Computed values

GeO₂ (Pna2₁) was studied in DFT-r2SCAN, where its cell volume per atom equals 15.4 Å3/atom. In experiments on GeO2 (P42/mnm), the volume is 9.20 Å³/atom (diffraction).